Calculated properties

We ran r2SCAN meta-GGA on Si4GeC3 in P-43m and found that its volume is 12.7 Å³/atom.

When LaAlO3 in I4/mcm is calculated with DFT (PBE), the volume is 11.2 Å³/atom. Experiment gives LaAlO3 (Pm-3m) a volume of 11.11 Å³/atom (diffraction).

When HfTiW2Si4 in Pmm2 is calculated with DFT (PBE), the volume is 15.7 Å³/atom.

When zinc-blende SrO is calculated with DFT-LDA, the volume is 20.7 Å³/atom. In the lab, SrO (Fm-3m) shows a volume of 17.19 Å³/atom (298 K, diffraction).